Simulation summary

- C10H10F6ClN2P (space group C2/m, #12), under +4.5% shear between [100] and [010]: HSE06+D3 (remark: doubtful: the differences between the cells may be largely numerical noise or rounding) computed direct band gap 5.456 eV
- Cs3RhClF5 (space group Cm, #8): HSE06 computed direct band gap 4.297 eV
- Mg4SeSTe2 (space group Aem2, #39): optPBE-vdW computed direct band gap 2.213 eV
- Hf2PtS2Se4 (space group Cm, #8), +2% [001] uniaxial strain, lateral dimensions fixed: GW (G0W0@PBEsol) computed direct band gap 1.614 eV
- Ba2Pd3O5 (space group Cmmm, #65): HSE06 (remark: doubtful) computed direct band gap 1.201 eV
- Cs3Ag2I (space group P4/mmm, #123), +1.5% uniaxial deformation along [100]: N12-SX computed direct band gap 1.337 eV
- post-perovskite magnesium metagermanate, -1% (100) biaxial strain: HSE06 computed direct band gap 4.875 eV, 50th-percentile optical transition energy 13.12 eV; vs experimental value: unstrained MgGeO3 (Pbca): optical gap = 5.68 eV (polycrystal, 295 K, diffuse reflectance)
- Ga3Al5PAs7 (space group R3m), on the lattice of In3Al5PAs7: PBEsol computed direct band gap 0.579 eV
- C10H6Te2 (space group P-1, #2): M06-HF computed direct band gap 8.025 eV
- cesium hydride (space group Pm-3m, #221), +1% (111) biaxial strain: GW (G0W0@PBE) computed direct band gap 4.429 eV; vs experimental value: CsH (Fm-3m): band gap = 4.4 eV (at zero pressure)
- Pb2SnTi3O9 (space group Cmmm, #65): GW (G0W0@r²SCAN) computed direct band gap 2.732 eV, 50th-percentile optical transition energy 6.742 eV
- Cd4TaNbO9 (space group P3c1, #158): HSE06 computed direct band gap 3.892 eV
- ordered Sc0.75Al0.25N (space group P2/m, #10): HSE06 computed direct band gap 1.267 eV
- SnSiGeO6 (space group P1, #1), +1.6% (010) biaxial strain: WC computed direct band gap 3.070 eV
- Pb3CdSnS5 (space group R3m): AM05 computed direct band gap 0.380 eV
- Sn7SSe5Te (space group R3m, #160): r2SCAN (remark: doubtful: the cells may differ in a second way, such as a distortion that only some of them made, so their differences needn't come from the stated change) computed direct band gap 0.271 eV